BiSeI (Pnma) by DFT-LDA → computed smallest direct gap 1.374 eV [lab value: BiSeI (Pnma): smallest direct gap 1.39 eV (film, room-temperature photoluminescence peak)]